{"formula": "ScLiCs2Cl6", "sg": "Fm-3m", "case": "external pressure of 1 GPa", "xc": "r2SCAN", "cell volume per atom [Å³ per atom]": 26.2, "expt.": "ScLiCs2Cl6 (R-3m) at ambient pressure: volume 27.66 Å³/atom (diffraction)"}
{"formula": "Ga2Al3As5", "sg": "Imm2", "xc": "GFN1-xTB (tight binding)", "cell volume per atom [Å³ per atom]": 22.6}
{"formula": "SnPb3O6", "sg": "R-3", "case": "[11-20] axis strained uniaxially by +2%", "xc": "r2SCAN", "cell volume per atom [Å³ per atom]": 14.5}
{"formula": "delafossite CuScO2", "sg": "R-3m", "xc": "r2SCAN", "cell volume per atom [Å³ per atom]": 12.8, "expt.": "volume 12.75 Å³/atom (diffraction)"}
{"formula": "ZnCuY2", "sg": "P4/mmm", "xc": "HSE06", "cell volume per atom [Å³ per atom]": 22.2}
{"formula": "Ba2PdGa", "sg": "R3m", "xc": "HSE06", "cell volume per atom [Å³ per atom]": 39.5}
{"formula": "Zn2Mg2S3O", "sg": "Cm", "xc": "PBEsol", "cell volume per atom [Å³ per atom]": 18.1}
{"formula": "MoS2", "sg": "P-6m2", "xc": "vdW-DF3-opt2", "cell volume per atom [Å³ per atom]": 19.4, "expt.": "MoS2 (R3m): volume 17.68 Å³/atom (diffraction)"}
{"formula": "NaCl-type SnAs", "case": "external pressure of 4 GPa", "xc": "PET-OMAD-S (machine-learned potential)", "cell volume per atom [Å³ per atom]": 22.1}
{"formula": "Zr2MoAg", "sg": "P4/mmm", "xc": "HSE06", "cell volume per atom [Å³ per atom]": 19.6}
{"formula": "Hf3MgN4", "sg": "Pm-3m", "xc": "PET-MAD-S 1.6 (machine-learned potential)", "cell volume per atom [Å³ per atom]": 11.3}
{"formula": "AuBa", "sg": "P63/mmc", "xc": "r2SCAN", "cell volume per atom [Å³ per atom]": 34.8, "expt.": "AuBa (Pnma): volume 32.83 Å³/atom (diffraction)"}
{"formula": "BaCu2S2", "sg": "I41/amd", "case": "-3% biaxial strain in the (001) plane", "xc": "PBEsol", "cell volume per atom [Å³ per atom]": 23.0, "expt.": "unstrained BaCu2S2 (Pnma): volume 19.67 Å³/atom (diffraction)"}
{"formula": "SnHf3O8", "sg": "P-43m", "xc": "PBEsol", "cell volume per atom [Å³ per atom]": 11.0}
{"formula": "ZnAg2SiS2Te2", "sg": "Fmm2", "xc": "HSE06", "cell volume per atom [Å³ per atom]": 25.5}
{"formula": "MoV", "sg": "Fd-3m", "xc": "PBEsol", "cell volume per atom [Å³ per atom]": 14.1}
{"formula": "AlLa3S6", "sg": "P3m1", "xc": "r2SCAN", "cell volume per atom [Å³ per atom]": 24.8}
{"formula": "MgNbVO2F8", "sg": "Cm", "case": "+2.4% uniaxial strain along [100]", "xc": "r²SCAN+rVV10", "cell volume per atom [Å³ per atom]": 14.7}
{"formula": "AlCuRu2", "sg": "P4/mmm", "xc": "MS-PBEl", "cell volume per atom [Å³ per atom]": 12.9}
{"formula": "Ga3AsSb2", "sg": "P3m1", "xc": "GAM", "cell volume per atom [Å³ per atom]": 29.3}
{"formula": "A15 IrV3", "sg": "Pm-3n", "case": "(111)-plane biaxial strain: +2.4%", "xc": "r2SCAN", "cell volume per atom [Å³ per atom]": 13.8, "expt.": "unstrained IrV3 (Pm-3n): volume 13.70 Å³/atom (diffraction)"}
{"formula": "CaHfNb2B8", "sg": "Immm", "xc": "HSE06", "cell volume per atom [Å³ per atom]": 9.8}
{"formula": "Pt2ZrSSe5", "sg": "P3m1", "xc": "r²SCAN+D3(BJ)", "cell volume per atom [Å³ per atom]": 21.9}
{"formula": "ordered TiRh2Si0.5Ge0.5", "sg": "Cmmm", "xc": "SevenNet-0 (machine-learned potential)", "cell volume per atom [Å³ per atom]": 14.3}